DFT results

| formula | space group | case | method | result | lab value |
|---|---|---|---|---|---|
| cubic TaC | - | Sc at the Ta position, site fraction 1/27 | HISS | DOS within ~0.4 eV of EF 0.218 states/eV per atom | - |
| Mg8SiSn3 | No. 221 | - | PBEsol | calculated HOMO-LUMO energy gap ΔEHL 0.000 eV | - |
| Ca3Mg2Zn2 | - | thin (100)-oriented layer, ~11 Å thick, indexed on the ordered crystal's axes, outermost Mg replaced by Cd | r²SCAN | DOS within ~0.2 eV of EF 0.743 states/eV per atom | - |
| Mg3RhAg2 | No. 164 | (10-10) surface plane, film 11.8 angstroms in thickness | HSE06 | work function φ 3.68 eV | - |
| Fe6CoPd5 | No. 71 | - | PBEsol+DMFT | calculated band gap Eg 0.00 eV | - |
| ZrNbSi4 | No. 22 | - | PBEsol | V/N 15.2 Å3/atom | - |
| ScIn2S4 | No. 74 | Ga at the In position (4-fold site), site fraction 1/8 | BEEF-vdW | DOS within ~0.4 eV of EF 0.367 states/eV per atom | - |
| thortveitite (Sc2Si2O7) | C2/m | Zn substituting for Si, 1 in 8 | LDA | net spin magnetisation per cell 2 μ_B; largest local spin magnetic moment μ_spin 0.619 μ_B | - |
| ZrS3 | No. 11 | - | HSE06+D3(BJ) | hole effective mass (harmonic mean over directions) 0.649 m0 | hole mass 0.87 m_e (along b, nano-ARPES) |
| Ge2SbSe3 | No. 11 | freestanding sheet, 2-layer stack | r2SCAN+SOC | DOS within ~0.2 eV of EF 0.197 states/eV per atom | - |
| Hf2TiSe4Te2 | No. 12 | - | r2SCAN+D3(BJ) | average interlayer spacing 6.457 Å | - |
| PtGeTe | P213 | - | r²SCAN | V/N 20.8 Å3/atom | - |